## HfV3Si2C2 in P3m1, trigonal
DFT-HSE06 results
calculated band-gap energy: 0.00 eV

## Sc2MnIr2Sn in P-3m1, trigonal
DFT-HSE06 results
net magnetization: 0.76 μB/atom

## Na4AuHCl2 in P2/m
r2SCAN+D3(BJ)-ATM results
electron effective mass m*: 0.30 mₑ

## modified-fluorite ruthenia
DFT-r2SCAN results
DOS within ~0.4 eV of EF: 0.509 states/eV per atom

## GaAl2B2N5 in Imm2, orthorhombic
DFT-PBEsol results
K0: 249 GPa

## Zn4S2SeTe in Pm, monoclinic, uniaxial strain ε = -1.6% along [100]
r2SCAN+D3(BJ) results
direction-averaged optical dielectric constant: 6.254
orientationally averaged refractive index in the long-wavelength limit: 2.501

## Sr2AgO2Cl in R-3m
DFT-r2SCAN results
min. optical phonon freq. at Γ (imag. as negative): 54.75 1/cm
orientation-averaged phonon thermal conductivity at 300 K: 4.613 W m⁻¹ K⁻¹
κph(300 K) perpendicular to the c axis: 4.979 W m⁻¹ K⁻¹
c-axis κ_lat at 300 K: 3.881 W m⁻¹ K⁻¹
directionally averaged lattice thermal conductivity at 300 K without isotope scattering: 4.672 W m⁻¹ K⁻¹

## Hf3Pd in P4/mmm, tetragonal
DFT-PBEsol results
direction-averaged ρλ: 12.21 10⁻¹⁶ Ω m²
product of resistivity and electron mean free path in the ab plane: 12.09 10⁻¹⁶ Ω m²
c-axis resistivity scaling figure of merit (ρ0λ): 12.46 10⁻¹⁶ Ω m²
Poisson's ratio (Voigt–Reuss–Hill average): 0.323
polycrystalline P-wave velocity: 3.872 km s⁻¹
speed of sound (shear waves, polycrystal): 1.979 km s⁻¹

## Mg6RhIn2 in P-62m
MS1 results
mean atomic volume: 20.7 Å3/atom

## Cs4TlF5 in I4
PET-MAD-S 1.6 (machine-learned potential) results
remark: without LO-TO splitting
ω_max(Γ): 238 1/cm

## Be2Sn2P3As in C2, monoclinic, (001)-plane biaxial strain: -2.4%
DFT-r2SCAN results
mean atomic volume: 19.8 Å3/atom

## Hf4ZrS9Te in P3m1, trigonal
r2SCAN+D3(BJ) results
a-axis length: 3.665 Å
cell length c: 29.90 Å
volumetric mass density: 5.829 g/cm^3
average nearest-neighbor distance: 2.567 Å
shortest bond length from Te to its first coordination sphere: 2.865 Å
longest Te–neighbour distance in the first coordination sphere: 2.865 Å

## InAl3P3Bi in P3m1, trigonal
r2SCAN+D3(BJ) results
remark: doubtful: the gap is so narrow that the bands may be crossed or inverted
calculated band-gap energy: 0.11 eV

## CdCuOS in P4/nmm, tetragonal, (100)-plane biaxial strain: -0.75%
optB88-vdW results
mean atomic volume: 16.4 Å3/atom

## InAl2N3 in I-4m2, at 20 GPa
DFT-HSE06 results
calculated lowest direct band-gap energy E_dir: 3.477 eV

## La3YBi4 in Cmmm, orthorhombic
r2SCAN+rVV10 results
DOS within ~0.2 eV of EF: 0.099 states/eV per atom

## CaZn3O4 in R-3m, rhombohedral
HLE16 results
direction-averaged optical dielectric constant: 3.864
orientationally averaged refractive index in the long-wavelength limit: 1.966

## Zr3S3Se2Te in P3m1, trigonal, (0001)-plane biaxial strain: -1.6%
r2SCAN+D3(BJ)+SOC results
DOS within ~0.2 eV of EF: 0.176 states/eV per atom
strain energy Es: 4.994 meV atom⁻¹
average in-plane stress (tensile positive): -2.112 GPa

## Cr2Pd in P4/nmm, tetragonal, under 2 GPa
DFT-HSE06 results
mean atomic volume: 12.4 Å3/atom

## LiAg2SO4F in P-42m, tetragonal
DFT-PBEsol results
direction-averaged optical dielectric constant: 3.522
orientationally averaged refractive index in the long-wavelength limit: 1.877

## AgPtCuAl in Pmmm, orthorhombic
DFT-r2SCAN results
mean atomic volume: 14.4 Å3/atom

## TlSbBr6 in C2/m, monoclinic
DFT-PBEsol results
remark: without LO-TO splitting
ω_max(Γ): 228 1/cm

## NaBZrO4 in I-4, tetragonal
DFT-PBEsol results
K0: 53 GPa

## BiSBr (bismuth thiobromide) in P21/m, monoclinic, (100)-plane biaxial strain: -1.6%
r2SCAN+D4+SOC results
mean atomic volume: 30.5 Å3/atom
measured: unstrained BiSBr (Pnma): volume = 26.00 Å³/atom (diffraction)